Simulation summary

- In4GaPAs4 [Imm2], (0 1 0) surface, 8.4 Å thick: PBEsol computed smallest direct gap 0.762 eV
- SrCdSi3 [I4mm]: r²SCAN+D4 density of states within about 0.2 eV of the Fermi level 0.296 states/eV per atom
- AlB2-type zirconium diboride [P6/mmm]: r2SCAN volume 10 Å³ per atom [measured: volume = 10.18 Å³/atom (diffraction)]
- In7AlN8 [Cm], neutral N vacancy (site 1 of 6), 32-atom cell, from the pure elements: PBEsol+D3(BJ) (remark: doubtful: it includes the strain energy of another functional's geometry) formation energy 2.5 eV
- Ga2AlBAs4 [P3m1], (11-20) surface, 7.7 Å thick: PBE+D3(BJ) electron affinity 4.0 eV
- Sr4SiIBr3 [P-43m], neutral vacancy on the Sr sublattice, vs. pure elements, 36 atoms/cell: MACE-MPA-0+D3(BJ) (machine-learned potential) formation energy 0.9 eV
- YSc2AlN4 [R3m], neutral vacancy on the Sc sublattice (site 2 of 2), vs. pure elements, 32 atoms/cell: MACE-MPA-0 (machine-learned potential) formation energy 7.9 eV
- InGaSe2 [R3m]: r²SCAN+D3(BJ) mean electron effective mass 0.11 electron masses
- LiCoOSe [R3m], (11-20) surface, 9.4 Å thick: PBEsol electron affinity 4.6 eV
- FeNiCu [P3m1]: EAM (force field) volume 11 Å³ per atom
- beta-Si3N4 [P63/m], neutral N-on-Si antisite, 28-atom cell: LDA (remark: doubtful) net spin moment of the cell 0.273 μB, largest spin moment on one atom 0.086 μB
- NbZrO4 [P-4m2], Sc replacing Nb, -2.4% (001) epitaxial strain, dopant fraction 1/4: PBE (remark: doubtful) density of states within about 0.4 eV of the Fermi level 0.337 states/eV per atom